Simulation summary

- rhombohedral BaOsF$_{6}$ (space group R$\bar{3}$m): r²SCAN largest atomic spin magnetic moment 1.210 μB
- cubic Cs$_{2}$LiOsC$_{6}$N$_{6}$ (space group Fm$\bar{3}$m): PBEsol+SOC (remark: doubtful: the run may have ended in a false, metastable or unconverged electronic or spin state) largest atomic spin magnetic moment 0.250 μB, maximum absolute local orbital moment 0.218 μB
- alpha-Sr2VO4 (space group I4/mmm), +1.5% biaxial strain in the (001) plane, other dimensions held: HSE06 largest atomic spin magnetic moment 1.036 μB
- hexagonal VTe$_{2}$ (space group P6$_{3}$mc), at 2 GPa: SOGGA11 (remark: doubtful) largest atomic spin magnetic moment 0.000 μB
- orthorhombic MnSO$_{4}$ (space group Cmcm): SCAN largest atomic spin magnetic moment 4.599 μB; vs lab value: ordered moment = 4.8 μB (for Mn, 4.2 K, neutron powder diffraction)
- trigonal Li$_{2}$ReCl$_{6}$ (space group P$\bar{3}$1m): PBEsol+SOC (remark: not the ground state) largest atomic spin magnetic moment 2.199 μB, maximum absolute local orbital moment 0.079 μB
- monoclinic Cu$_{2}$MnSiSSe$_{3}$ (space group Cm): LDA largest atomic spin magnetic moment 4.039 μB
- monoclinic ZrMnO$_{4}$ (space group P2$_{1}$/c), at 1.5 GPa: AK13 largest atomic spin magnetic moment 2.912 μB
- tetragonal CsRb$_{2}$RhO$_{4}$ (space group I$\bar{4}$m2), -3% uniaxial strain along [001]: HSE06 largest atomic spin magnetic moment 0.919 μB, strain energy per atom 2.077 meV/atom, tension-positive uniaxial stress -0.936 GPa
- trigonal ordered Ba$_{0.5}$Sr$_{0.5}$Co$_{2}$O$_{4}$ (space group P$\bar{3}$): PBEsol+SOC largest atomic spin magnetic moment 2.080 μB, maximum absolute local orbital moment 0.093 μB
- EuBa2Sb2 (space group P-3m1): r²SCAN largest atomic spin magnetic moment 6.617 μB
- triclinic MnTiF$_{6}$ (space group P$\bar{1}$): HSEsol largest atomic spin magnetic moment 4.441 μB
- trigonal Cr$_{2}$TiW$_{2}$N$_{5}$ (space group P3m1), +2% biaxial strain in the (0001) plane, other dimensions held: HSE06 (remark: doubtful) largest atomic spin magnetic moment 2.278 μB
- L10 PtMn: PBEsol largest atomic spin magnetic moment 3.443 μB, orbital magnetic moment μ$_{L}$ of the most magnetic species 0.040 μB; vs lab value: ordered moment = 4.3 μB (for Mn, atomically ordered)
- cubic perovskite SrFeO$_{3}$ (space group Pm$\bar{3}$m), spins parallel: HSE06 largest atomic spin magnetic moment 3.654 μB; vs lab value: SrFeO3 (cubic perovskite, Pm-3m): ordered moment = 2.7 μB (for Fe, spiral order, near-stoichiometric oxygen)
- trigonal Mo$_{2}$VSe$_{2}$Te$_{4}$ (space group P3m1), +2% biaxial strain in the (0001) plane: r2SCAN+rVV10 largest atomic spin magnetic moment 1.407 μB, strain energy per atom 7.780 meV/atom, ⟨σ$_{∥}$⟩ (tension positive) 2.209 GPa
- tetragonal ScAgCu$_{2}$F$_{8}$ (space group I$\bar{4}$), +3.6% biaxial strain in the (001) plane, other dimensions held: r²SCAN largest atomic spin magnetic moment 0.778 μB, strain energy per atom 24.28 meV/atom, ⟨σ$_{∥}$⟩ (tension positive) 8.150 GPa
- tetragonal GdSbO$_{4}$ (space group I4$_{1}$/a): HSE12 largest atomic spin magnetic moment 6.952 μB
- Ni2SiO4 (space group Fd-3m), +3% biaxial strain in the (001) plane: PBEsol+SOC largest atomic spin magnetic moment 1.555 μB, maximum absolute local orbital moment 0.157 μB; vs lab value: unstrained Ni2SiO4 (Pnma): ordered moment = 2.08 μB (for Ni, 2 K, neutron powder diffraction)
- orthorhombic Cu$_{2}$CoI$_{4}$ (space group Fmm2): mBJ largest atomic spin magnetic moment 2.537 μB, median optical transition energy 6.716 eV
- tetragonal Ti$_{3}$Au$_{2}$In (space group P4/mmm), at 8 GPa: r²SCAN (remark: doubtful) largest atomic spin magnetic moment 0.730 μB
- Cu2MnSiS3Se (space group Cm), at 5 GPa: WC largest atomic spin magnetic moment 4.049 μB
- FePO4 (space group I41/a), at 6 GPa: HISS largest atomic spin magnetic moment 4.295 μB; vs lab value: FePO4 (Pnma): ordered moment = 4.15 μB (for Fe, at 2 K, by neutron diffraction, on a powder)
- orthorhombic Cd$_{2}$FeHgTe$_{4}$ (space group Pmm2): HISS largest atomic spin magnetic moment 3.687 μB